{"formula": "LiN3", "sg": "R-3m", "xc": "PBEsol", "V/N [Å³ per atom]": 10.9}
{"formula": "rock-salt OZn", "case": "(110) biaxial strain, ε = -0.75%", "expt.": "unstrained OZn (P63mc): volume = 11.90 Å³/atom (293 K, diffraction)", "xc": "rigid-ion Morse (force field)", "V/N [Å³ per atom]": 9.0}
{"formula": "Mn2Sb2Yb", "sg": "P-3m1, trigonal", "expt.": "volume = 26.35 Å³/atom (diffraction)", "xc": "HSE06", "V/N [Å³ per atom]": 27.1}
{"formula": "Br2CaCl2CsRb", "sg": "I4mm, tetragonal", "xc": "PBEsol", "V/N [Å³ per atom]": 35.3}
{"formula": "Ag3Ni", "sg": "C2/m, monoclinic", "xc": "PBEsol", "V/N [Å³ per atom]": 15.1}
{"formula": "β-MoGe2", "sg": "I4/mmm", "case": "+1.6% uniaxial strain along [001]", "expt.": "unstrained MoGe2 (Pnma): volume = 15.65 Å³/atom (diffraction)", "xc": "OFR2", "V/N [Å³ per atom]": 15.1}
{"formula": "CaCl6GeNa2", "sg": "R3, rhombohedral", "xc": "LDA", "V/N [Å³ per atom]": 23.8}
{"formula": "Ni3Sn", "sg": "P63/mmc", "case": "+1.6% biaxial strain in the (10-10) plane", "expt.": "unstrained Ni3Sn (P63/mmc): volume = 12.89 Å³/atom (diffraction)", "xc": "PBEsol", "V/N [Å³ per atom]": 12.7}
{"formula": "AgF6KZr", "sg": "P312, trigonal", "xc": "HSE06", "V/N [Å³ per atom]": 19.2}
{"formula": "Al6PSb5", "sg": "Pmm2, orthorhombic", "xc": "PBEsol", "V/N [Å³ per atom]": 27.5}
{"formula": "ordered InP0.2As0.6Sb0.2", "sg": "R3m, rhombohedral", "xc": "r2SCAN+D3(BJ)-ATM", "V/N [Å³ per atom]": 28.9}
{"formula": "ordered Ba0.5Sr1.5MgSbAs", "sg": "Cm, monoclinic", "xc": "r2SCAN+SOC", "V/N [Å³ per atom]": 32.7}